At the DFT (PBEsol) level, ordered Rb₀.₅Li₀.₅F (C2/c, #15) shows a volume per atom of 15.5 Å³ per atom. When it is measured, the volume is 15.92 Å³/atom (diffraction). According to GFN1-xTB (tight binding), 1T-platinum disulphide (P3̄m1, #164) (-2.4% equibiaxial strain in (0001)) has a volume per atom of 15.9 Å³ per atom. When unstrained PtS2 (P-3m1) is measured, the volume is 18.26 Å³/atom (diffraction). At the DFT (PBEsol) level, InBP₂ (P3m1, #156) (uniaxial strain ∥ [0001]: +1%) shows a volume per atom of 17.8 Å³ per atom. According to MACE-MPA-0+D3(BJ) (machine-learned potential), ScSbSe2Te (R3m) (+0.75% uniaxial strain along [1-100]) has a volume per atom of 26.3 Å³ per atom. At the SevenNet-l3i5 (machine-learned potential) level, Cr3GaB4 (Pmmm) (+2.4% biaxial strain in the (001) plane) shows a volume per atom of 9.2 Å³ per atom. At the PET-OMat-S (machine-learned potential) level, Cd₃SeTe₂ (P3m1, #156) shows a volume per atom of 34.1 Å³ per atom. According to EAM (force field), the Ti-W-Cu compound Ti₂W₂Cu (Cm, #8) (uniaxial strain ∥ [010]: +2%) (remark: doubtful: it relaxed to a cell whose proportions differ from the given one's by over 8%) has a volume per atom of 16.0 Å³ per atom. At the DFT (PBEsol) level, anatase hafnium(IV) oxide shows a volume per atom of 13.9 Å³ per atom. Experiment gives HfO2 (P21/c) a volume of 11.53 Å³/atom (diffraction).